Calculated properties

When W2Ru3Ir3 [P-6m2, hexagonal] is calculated with r²SCAN, the lattice parameter a is 5.479 Å, the length of lattice vector c is 4.373 Å, the theoretical density is 18.22 g/cm³ and the average nearest-neighbor distance is 2.696 Å.
When SrAg2SiSe4 [I-42m, tetragonal] is calculated with SevenNet-0 (machine-learned potential), the formation energy is -0.76 eV per atom.
We ran r²SCAN on NaIrF6 [R-3, rhombohedral] (remark: doubtful: two programs disagree under PBEsol) and found that its lattice parameter a is 5.182 Å and its length of lattice vector c is 14.88 Å. In experiments on it, a = 5.37, c = 14.7 Å (powder XRD).
We ran HSE06 on SrZnO2 [R-3m, rhombohedral] (under 12 GPa pressure) (remark: without LO-TO splitting) and found that its highest-frequency Γ mode without LO–TO splitting is 841 cm^-1.
When KLiMg2As2 [P4mm, tetragonal] is calculated with PBEsol, the lowest zone-center optical phonon frequency (negative if imaginary) is 31.75 cm^-1.
We ran PBEsol on Ti4IrZn [P4/mmm, tetragonal] and found that its lowest zone-center optical phonon frequency (negative if imaginary) is 108.4 cm^-1.
We ran r²SCAN on β-ZrMo2O8 (+2% uniaxial deformation along [100]) and found that its distance from Mo to its farthest first-shell neighbor is 2.072 Å and its mean strain normal to the load axis is -0.991 %.
When CaCdSe2 [R-3m] (on the lattice of CaMgSe2) is calculated with PBEsol, the lowest zone-center optical phonon frequency (negative if imaginary) is 101.6 cm^-1.
We ran MACE-MPA-0 (machine-learned potential) on Ni2Sn [P4/nmm] and found that its shear modulus (VRH average) is 29.22 GPa, its modulus of elasticity (Hill average) is 81.57 GPa, its C11 is 161.8 GPa, its C12 is 104.9 GPa, its C13 is 104.9 GPa and its C33 is 236.7 GPa.
We ran PET-OMAD-S (machine-learned potential) on MnFe [P-6m2, hexagonal] (remark: without LO-TO splitting) and found that its highest-frequency Γ mode without LO–TO splitting is 275 cm^-1.
When BaCa2Si6 [R-3, rhombohedral] is calculated with PET-OMAD-S (machine-learned potential), the bulk modulus is 59 GPa.
We ran GFN1-xTB (tight binding) on 10H-SiC [P3m1] (+0.5% biaxial strain in the (10-10) plane) and found that its E_strain is 0.793 meV per atom and its average in-plane stress (tensile positive) is 2.245 GPa.
When Y2BiO2 [I4/mmm] is calculated with SCAN+rVV10, the calculated energy band gap is 0.00 eV. In experiments on it, the band gap is 0 eV (a metal, no gap).
When GaAlBP3 [P3m1, trigonal] (+1.5% (0001) biaxial strain) is calculated with AM05, the E_strain is 4.705 meV per atom and the average in-plane stress (tensile positive) is 2.885 GPa.
We ran GAM on Sr2NiCuP2 [Amm2, orthorhombic] (remark: doubtful) and found that its near-Fermi-level density of states (DOS, window half-width ≈ 0.4 eV) is 0.418 states/eV per atom.
We ran r²SCAN on La2LiZnSi2 [P-6m2, hexagonal] (constrained to the La2CuZnSi2 lattice) (remark: doubtful: two programs disagree under PBEsol) and found that its ρ0λ along c is 35.93 10⁻¹⁶ Ω m².
When ZrGeO4 [I-4m2, tetragonal] is calculated with PBEsol, the shear modulus (VRH average) is 55.07 GPa, the modulus of elasticity (Hill average) is 149.9 GPa, the C11 is 306.9 GPa, the C12 is 100.8 GPa and the C13 is 136.8 GPa.
We ran PBEsol on In7PAs6 [R3m, rhombohedral] (uniaxially strained by +2% along [11-20], zero transverse strain) and found that its E_strain is 3.320 meV per atom and its applied uniaxial stress (σ > 0 for tension) is 1.892 GPa.
We ran PBEsol on ordered Fe2As0.5P0.5 [Imma, orthorhombic] (remark: not the ground state) and found that its theoretical density is 7.947 g/cm³, its average nearest-neighbor distance is 2.235 Å, its lattice parameter a is 4.886 Å, its length of lattice vector b is 4.921 Å, its length of lattice vector c is 11.45 Å and its mean nearest-neighbour (NN) distance of phosphorus for a coordination number of 9 is 2.360 Å.
We ran r²SCAN on ScTi2Fe3 [P4/mmm, tetragonal] and found that its lattice parameter a is 2.976 Å, its length of lattice vector c is 9.035 Å, its theoretical density is 6.397 g/cm³, its average nearest-neighbor distance is 2.549 Å and its mean nearest-neighbour (NN) distance of titanium for a coordination number of 8 is 2.541 Å.
When ordered Cd0.25Zn0.75Se [Pmm2, orthorhombic] is calculated with PBEsol, the cell volume per atom is 23.7 Å^3/atom.
We ran HSE06 on SrLaAg2Ga2 [P-3m1, trigonal] (-1.2% uniaxial deformation along [11-20]) (remark: doubtful: it relaxed to a cell whose proportions differ from the given one's by over 8%) and found that its near-Fermi-level density of states (DOS, window half-width ≈ 0.2 eV) is 0.677 states/eV per atom, its E_strain is 0.610 meV per atom and its applied uniaxial stress (σ > 0 for tension) is -0.539 GPa.
We ran r²SCAN on Cd2MnI5Cl [Cm, monoclinic] (-3% uniaxial deformation along [100]) and found that its largest atomic spin magnetic moment is 4.509 μB.
We ran r²SCAN on C [Fd-3m, cubic] (+1.2% (110) biaxial strain) (remark: without LO-TO splitting) and found that its highest-frequency Γ mode without LO–TO splitting is 1314 cm^-1. In the lab, unstrained C (diamond, Fd-3m) shows a highest zone-centre phonon of 1332 cm⁻¹ (single crystal, Raman).
We ran PBEsol on NiCuBi2 [P-3m1, trigonal] (remark: without LO-TO splitting) and found that its highest-frequency Γ mode without LO–TO splitting is 204 cm^-1.
We ran r²SCAN on GaAl3As2Sb2 [P-4m2] and found that its theoretical density is 4.363 g/cm³, its average nearest-neighbor distance is 2.544 Å, its lattice parameter a is 4.192 Å, its length of lattice vector c is 11.78 Å and its average nearest-neighbor distance at the 4-coordinate As site is 2.500 Å.
When NaBC [P63/mmc] (+3% biaxial strain in the (0001) plane, other dimensions held) is calculated with LDA, the calculated smallest valence-to-conduction band gap at the same k-point is 1.335 eV.
When ordered Sn0.375Ge0.625 [P-43m, cubic] is calculated with MS1, the cell volume per atom is 27.3 Å^3/atom.
We ran r²SCAN on Sr2Hf3S8 [C2/m, monoclinic] (under 2 GPa pressure) and found that its total (electronic + ionic) dielectric constant is 16.9.
We ran PBEsol on CaCd2ZnSe4 [R3m] and found that its calculated smallest valence-to-conduction band gap at the same k-point is 0.776 eV.
When GaAl2InPAs3 [Pm, monoclinic] is calculated with PBEsol (remark: doubtful), the one-third of the trace of the high-frequency dielectric tensor is 11.02 and the zero-frequency electronic refractive index (directional average) is 3.320.
We ran HSE12s on Au3Zn [P-6m2, hexagonal] and found that its bulk modulus is 129 GPa.